Calculated properties

Q: What does r²SCAN give for CaYGe2 (space group Amm2) (on the lattice of CaYSi2)?
A: The resistivity ρ at 300 K is 41.0 uOhm cm.

Task: estimate the PBEsol result for PdSb₂ (space group Pnnm).
Answer: resistivity ρ at 300 K 17.9 uOhm cm
As measured, PdSb2 (pyrite-type cubic, Pa-3) has a resistivity of 75.9 μΩ cm (single crystal, 300 K, four-probe resistivity).